Simulation summary

AgHF2 (R-3m, #166); DFT (LDA); calculated band gap Eg: 1.40 eV
La2ScAlO6 (P-6m2); DFT-PBE; calculated band gap Eg: 3.19 eV
AuCuCd4Sn4 (C2, #5); rSCAN; calculated band gap Eg: 0.00 eV
Lu2GaAlS5O (Cm, #8), lattice parameters set to In2GaAlS5O values; DFT-PBEsol; calculated band gap Eg: 1.15 eV
Y4As2Te3 (P-6m2); r2SCANh (remark: doubtful: the step to a band edge, which was taken from another method's bands, may not hold here); calculated band gap Eg: 0.00 eV
SrNb2O6 (P4/mmm, #123); HSE06@PBE; calculated band gap Eg: 3.45 eV; vs expt.: SrNb2O6 (P21/c): band gap 4.18 eV (powder, UV-vis diffuse reflectance absorption edge)
ZrTi2VSi4 (Pmm2, #25); DFT-PBE; calculated band gap Eg: 0.00 eV
Ga2Al2SiO8 (Cm, #8), (001) plane strained biaxially by -0.75%; DFT-PBEsol; calculated band gap Eg: 3.45 eV
MgZnO2 (Pmc2_1, #26); hybrid DFT (HSE06); calculated band gap Eg: 3.87 eV; vs expt.: Mg0.5Zn0.5O (alloy): band gap 4.5 eV (film, metastable solid solution)
SrCaTi2O6 (I-42m); hybrid DFT (HSE06); calculated band gap Eg: 3.61 eV
LuNi4P2 (P4_2/mnm, #136), (100) plane strained biaxially by -0.75%; DFT (r2SCAN); calculated band gap Eg: 0.00 eV; vs expt.: unstrained LuNi4P2 (P42/mnm): band gap 0 eV (a metal, no gap)
GeSi5 (I-4m2, #119); GW (G₀W₀@PBE); calculated band gap Eg: 1.04 eV